Simulation summary

Al3Ga2O8 (C2/m, #12) by TASK → mean density of states in a window of roughly ±0.4 eV centred on EF 0.384 states/eV per atom
BiLiKRb (P2_1/m, #11) by PBEsol (remark: doubtful) → directional harmonic mean hole mass ⟨1/mh*⟩⁻¹ 2.479 m0
Li4Ba2Ca2SbAs3 (Cm) by MACE-MPA-0 (machine-learned potential) → incompressibility 38 GPa
Cd2Zn2SSe3 (P3m1) by Stillinger-Weber (force field) → volume 24.5 A^3/atom
Al3NiPtRh (P3m1, #156) by PBEsol → formation energy -0.88 eV/atom
IrRuTiMg (F-43m, #216), -2% biaxial strain in the (111) plane by HSE06 → theoretical bandgap energy 0.00 eV
Ca4AsP11 (P1, #1) by PBEsol (remark: without LO-TO splitting) → highest optical phonon frequency at Γ 454 1/cm
TiCuGe (I4/mmm, #139) by PBEsol → elastic constant C33 289.0 GPa, elastic constant C44 68.63 GPa, orientationally averaged unscreened plasma frequency 3.754 eV, basal-plane Drude plasma energy ħω_p 3.969 eV, intraband plasma frequency ωp (E ∥ c) 3.281 eV, product of resistivity and electron mean free path, averaged over directions 17.12 10⁻¹⁶ Ω m²
HgCd2SSe2 (P3m1) by PET-MAD-S 1.6 (machine-learned potential) (remark: without LO-TO splitting) → highest optical phonon frequency at Γ 259 1/cm
Mg2CaSb2 (P-3m1, #164), +1% biaxial strain in the (0001) plane by PBEsol → lowest q = 0 optical phonon frequency ν_opt (minus sign if imaginary) 76.15 1/cm, direction-averaged lattice contribution to the thermal conductivity at 300 K 4.677 W/m·K, lattice thermal conductivity perpendicular to the c axis at 300 K 4.739 W/m·K, c-axis phonon thermal conductivity κph at T = 300 K 4.554 W/m·K, average lattice thermal conductivity of the isotopically pure crystal at 300 K 4.729 W/m·K [experiment: unstrained Mg2CaSb2 (P-3m1): thermal conductivity 4.55 W/(m K) (polycrystal, 295 K, laser flash)]
VFeO3 (R3) by MS1 → magnetization M 0.20 μ_B/atom [experiment: VFeO3 (phase not stated): saturation moment per atom 0.03 μB (4.2 K, at 11 kG, weak net moment, vibrating coil magnetometer)]
AgAuGa2Se4 (I-4) by HISS → average electron effective mass 0.10 m0
RbCsGe2F6 (Pm, #6) by PBE0-1/3+SOC → lowest q = 0 optical phonon frequency ν_opt (minus sign if imaginary) 37.24 1/cm
ZnCdBe2S4 (P3m1, #156) by r²SCAN → volume 18.2 A^3/atom
Ni4PtNb (F-43m, #216) by PET-OMat-S (machine-learned potential) → formation energy -0.34 eV/atom
Ba2ZnH6 (P-3m1) by DD-PBE0 → theoretical lowest direct band-gap energy E_dir 2.956 eV